Sc2HfGa (P4/mmm, #123) by HSE06 => frequency of the lowest Γ-point optical mode (negative values denote imaginary frequencies) 100.7 cm^-1
YNbO4 (yttrium niobate) (C2/m, #12) by PBEsol => frequency of the lowest Γ-point optical mode (negative values denote imaginary frequencies) -31.75 cm^-1, mean electronic dielectric constant ε∞ 4.315, long-wavelength index of refraction (isotropic average) 2.077
KBa2SbO (P4/mmm) by r2SCAN => frequency of the lowest Γ-point optical mode (negative values denote imaginary frequencies) 37.37 cm^-1, mean κ_lat (T = 300 K) 1.229 W/(m K), κph(300 K) perpendicular to the c axis 1.261 W/(m K), lattice thermal conductivity in the c direction at 300 K 1.164 W/(m K), average lattice thermal conductivity of the isotopically pure crystal at 300 K 1.232 W/(m K)
ordered K2Te0.5Se0.5 (P4/mmm, #123) by HISS+SOC => frequency of the lowest Γ-point optical mode (negative values denote imaginary frequencies) 67.68 cm^-1
In2BC2 (I4/mmm, #139) by HSE12 => frequency of the lowest Γ-point optical mode (negative values denote imaginary frequencies) 91.56 cm^-1
AsCl2Br (P1), at 2 GPa by PET-OMat-S+D3(BJ) (machine-learned potential) => frequency of the lowest Γ-point optical mode (negative values denote imaginary frequencies) 70.95 cm^-1
ZrIn3 (I4/mmm, #139), +2.4% biaxial strain in the (001) plane, other dimensions held by PET-MAD-S 1.6 (machine-learned potential) => frequency of the lowest Γ-point optical mode (negative values denote imaginary frequencies) 79.31 cm^-1
InAg4Sn (C2/m, #12) by PET-OMat-S (machine-learned potential) => frequency of the lowest Γ-point optical mode (negative values denote imaginary frequencies) 54.48 cm^-1
Ca2AuCu (Fm-3m) by r2SCAN => frequency of the lowest Γ-point optical mode (negative values denote imaginary frequencies) 58.85 cm^-1, electron-phonon mass enhancement parameter λ 0.425, electron mean free path at 300 K 7.585 nm
rock-salt lead selenide (Fm-3m, #225), +2.4% biaxial strain in the (110) plane, other dimensions held by LDA => frequency of the lowest Γ-point optical mode (negative values denote imaginary frequencies) -38.56 cm^-1
SrSnTeO6 (P312, #149) by PET-OMAD-S (machine-learned potential) => frequency of the lowest Γ-point optical mode (negative values denote imaginary frequencies) 122.5 cm^-1, mean κ_lat (T = 300 K) 6.251 W/(m K), κph(300 K) perpendicular to the c axis 7.631 W/(m K), lattice thermal conductivity in the c direction at 300 K 3.491 W/(m K), average lattice thermal conductivity of the isotopically pure crystal at 300 K 6.341 W/(m K)
Pd3Au (I4/mmm), -1.5% biaxial strain in the (100) plane by EAM (force field) => frequency of the lowest Γ-point optical mode (negative values denote imaginary frequencies) 110.5 cm^-1
RbK3Na2As2 (P3m1), -2% uniaxial strain along [11-20] by PBEsol => frequency of the lowest Γ-point optical mode (negative values denote imaginary frequencies) 49.55 cm^-1
IrPd3Zn4 (P4/mmm, #123) by PBEsol => frequency of the lowest Γ-point optical mode (negative values denote imaginary frequencies) 71.97 cm^-1, ρph(300 K) in the ab plane 6.034 μΩ cm, 300 K lattice-scattering resistivity along c 7.876 μΩ cm, electron-phonon mass enhancement parameter λ 0.177, electron mean free path at 300 K 25.57 nm
Cs2SCl6 (Fm-3m, #225) by PBEsol => frequency of the lowest Γ-point optical mode (negative values denote imaginary frequencies) 50.70 cm^-1, mean electronic dielectric constant ε∞ 3.546, mean κ_lat (T = 300 K) 0.718 W/(m K), average lattice thermal conductivity of the isotopically pure crystal at 300 K 0.758 W/(m K), long-wavelength index of refraction (isotropic average) 1.883, Δn (ne − no) 0.000
HfMoGe (Pnma), +0.5% biaxial strain in the (010) plane by r2SCAN => frequency of the lowest Γ-point optical mode (negative values denote imaginary frequencies) 83.88 cm^-1
NiInSn (I4/mmm, #139), on the lattice of NiAuSn by PBEsol => frequency of the lowest Γ-point optical mode (negative values denote imaginary frequencies) 76.72 cm^-1
BaSr5Si2O10 (Fmm2), -2.4% biaxial strain in the (001) plane by r2SCAN => frequency of the lowest Γ-point optical mode (negative values denote imaginary frequencies) 46.88 cm^-1, mean electronic dielectric constant ε∞ 3.323, long-wavelength index of refraction (isotropic average) 1.823
Sc2O3 (scandium oxide) (C2/m, #12) by PBEsol => frequency of the lowest Γ-point optical mode (negative values denote imaginary frequencies) 100.2 cm^-1, mean electronic dielectric constant ε∞ 4.675, long-wavelength index of refraction (isotropic average) 2.162 [measured: Sc2O3 (Ia-3): electronic permittivity 3.96 (square of refractive index), refractive index 1.9943 (single crystal, at 589.3 nm, small-prism refractometry)]
PCl2Br (P1, #1), on the lattice of AsCl2Br by rVV10 => frequency of the lowest Γ-point optical mode (negative values denote imaginary frequencies) 51.97 cm^-1
Sc2SiTe (R-3m, #166), +2% biaxial strain in the (10-10) plane by PET-OMat-S (machine-learned potential) => frequency of the lowest Γ-point optical mode (negative values denote imaginary frequencies) 121.1 cm^-1
Li2CdCl2Br2 (Cmmm, #65) by PET-MAD-S 1.6 (machine-learned potential) => frequency of the lowest Γ-point optical mode (negative values denote imaginary frequencies) 60.42 cm^-1
CrB4 (chromium tetraboride) (Immm, #71), -0.8% biaxial strain in the (001) plane by PET-OMAD-S (machine-learned potential) => frequency of the lowest Γ-point optical mode (negative values denote imaginary frequencies) 450.2 cm^-1
MgLaPd2Al (I-4m2, #119) by r2SCAN => frequency of the lowest Γ-point optical mode (negative values denote imaginary frequencies) 83.13 cm^-1
CdZnGeSe4 (I-4, #82), +2.4% uniaxial strain along [100] by r2SCAN => frequency of the lowest Γ-point optical mode (negative values denote imaginary frequencies) 63.54 cm^-1
Cd2Hg3STe4 (Cm, #8), -2.4% uniaxial strain along [010] by N12 => frequency of the lowest Γ-point optical mode (negative values denote imaginary frequencies) 19.85 cm^-1
Pb2Sn3HgSe6 (Cm, #8) by r2SCAN => frequency of the lowest Γ-point optical mode (negative values denote imaginary frequencies) 31.42 cm^-1
In6P3AsSb2 (P3m1), -1.5% uniaxial strain along [1-100] by r2SCAN => frequency of the lowest Γ-point optical mode (negative values denote imaginary frequencies) 25.86 cm^-1
K3AuC4N4 (R3c, #161) by PBEsol => frequency of the lowest Γ-point optical mode (negative values denote imaginary frequencies) 32.78 cm^-1, mean electronic dielectric constant ε∞ 2.686, long-wavelength index of refraction (isotropic average) 1.639, Δn (ne − no) -0.016
BaCaZnBi2 (Cmc2_1, #36), +0.5% biaxial strain in the (001) plane by PBEsol => frequency of the lowest Γ-point optical mode (negative values denote imaginary frequencies) 39.56 cm^-1
GaAlB2N4 (Amm2, #38), -1.6% biaxial strain in the (001) plane by r2SCAN => frequency of the lowest Γ-point optical mode (negative values denote imaginary frequencies) 200.8 cm^-1, mean κ_lat (T = 300 K) 85.19 W/(m K), average lattice thermal conductivity of the isotopically pure crystal at 300 K 91.41 W/(m K)
ordered AlP0.5As0.5 (P2_1/m, #11) by GAM => frequency of the lowest Γ-point optical mode (negative values denote imaginary frequencies) 75.13 cm^-1